Computed values

LAK run on Al₃Cu [C2/m] finished: N(E) within ~0.2 eV of EF = 0.331 states/eV per atom, Fermi-surface average of vF = 11.49 10⁵ m/s
PBEsol run on cubic SrSnO3 [Pm-3m] (remark: without LO-TO splitting) finished: maximum zone-center phonon frequency (no LO-TO splitting) = 691 cm⁻¹
PBE run on 2H-silver gallium oxide, under biaxial strain of -3.6% in the (0001) plane finished: average volume per atom = 12 A^3/atom; vs lab value: unstrained AgGaO2 (Pna21): volume 13.59 Å³/atom (293 K, diffraction)
LDA run on Hf5ZrN6 [P-6m2], at 16 GPa finished: N(E) within ~0.4 eV of EF = 0.239 states/eV per atom
PBEsol+D3(BJ) run on 3C-silicon carbide [F4̄3m], under biaxial strain of -1.5% in the (110) plane finished: calculated lowest direct bandgap = 4.298 eV; vs lab value: unstrained SiC (cubic, F-43m): smallest direct gap 6.0 eV (300 K)
PBEsol run on A15 Nb₃Pt, [110] axis strained uniaxially by +1% finished: crystal density = 11.64 g/cc, mean nearest-neighbour (NN) spacing = 2.639 angstrom, shortest Nb nearest-neighbour distance = 2.560 angstrom, longest Nb bond length in the first coordination shell = 3.165 angstrom, mean transverse normal strain = -0.339 %; vs lab value: unstrained Nb3Pt (Pm-3n): density 11.5 g/cm³
MACE-MPA-0 (machine-learned potential) run on CEuSeZn₂ [P3m1] finished: lowest zone-center optical phonon frequency (negative if imaginary) = 75.82 cm⁻¹
PET-MAD-S 1.6 (machine-learned potential) run on Ga₆HfNb [C2/m] finished: bulk elastic modulus = 101 GPa